Simulation summary

rock-salt rubidium fluoride (Fm-3m, no. 225) by r2SCAN meta-GGA -> compression modulus 30 GPa; vs experiment: bulk modulus = 27.33 GPa (rock salt, single crystal, from stiffness constants)
V3CN2 (C2/m, no. 12) by GFN1-xTB (tight binding) -> VRH shear modulus G 92.02 GPa, Hill-averaged Young's modulus 237.5 GPa, isotropic Poisson ratio (VRH) 0.291, longitudinal wave velocity of the polycrystalline aggregate 7.019 km s⁻¹, transverse elastic wave velocity in the polycrystal 3.813 km s⁻¹, θD from elastic constants 622.2 K
KFe2BiAs (I4mm), +1.5% biaxial strain in the (100) plane by r2SCAN meta-GGA -> average DOS within approximately ±0.2 eV of the Fermi level 0.451 states/eV per atom, spin polarization near the Fermi level -0.29 %, largest atomic spin magnetic moment 2.351 μ_B
PbP (C2/m, no. 12) by rVV10 -> ⟨dNN⟩ (Pb site, 4-fold coordination) 3.182 Å
HgZnSeTe (R3m) by Stillinger-Weber (force field) -> compression modulus 55 GPa
cuprous aluminum tetrabromide (Cmmm, no. 65) by r²SCAN+rVV10 -> calculated bandgap 0.86 eV; vs experiment: CuAlBr4 (P-42c): optical gap = 4.39 eV (powder, diffuse reflectance onset)
ordered AlP0.25As0.75 (Amm2, no. 38) by PET-MAD-S 1.6 (machine-learned potential) -> θD from elastic constants 412.3 K
PdBi (P63/mmc, no. 194) by DFT (PBEsol) -> crystallographic density Dx 11.86 g/cc, average nearest-neighbor distance 2.820 Å, a 4.262 Å, lattice constant c 5.615 Å, ⟨dNN⟩ (Pd site, 8-fold coordination) 2.827 Å; vs experiment: density = 11.88 g/cm³ (sobolevskite, X-ray density), a = 4.23, c = 5.69 Å (diffraction)
Cs2LiBiCl6 (P4/mmm) by DFT-LDA -> calculated bandgap 1.23 eV
Fe6GaSb (P-6m2), no spin by r2SCAN meta-GGA (remark: doubtful: it includes the strain energy of another functional's geometry) -> E − EFM (reference started ferromagnetic) 940.5 meV per Fe atom
α-caustic soda, (001)-plane biaxial strain: +4.5%, cell clamped out of plane by PET-OMat-S (machine-learned potential) -> ΔE vs. the undeformed cell 7.426 meV atom⁻¹, mean in-plane normal stress in the tension-positive convention 2.078 GPa
TiVCo2Si2 (P21/m) by DFT (PBE) (remark: doubtful: the average over energy may be far from the value at the Fermi level itself, and can even change the other way) -> average DOS within approximately ±0.4 eV of the Fermi level 0.725 states/eV per atom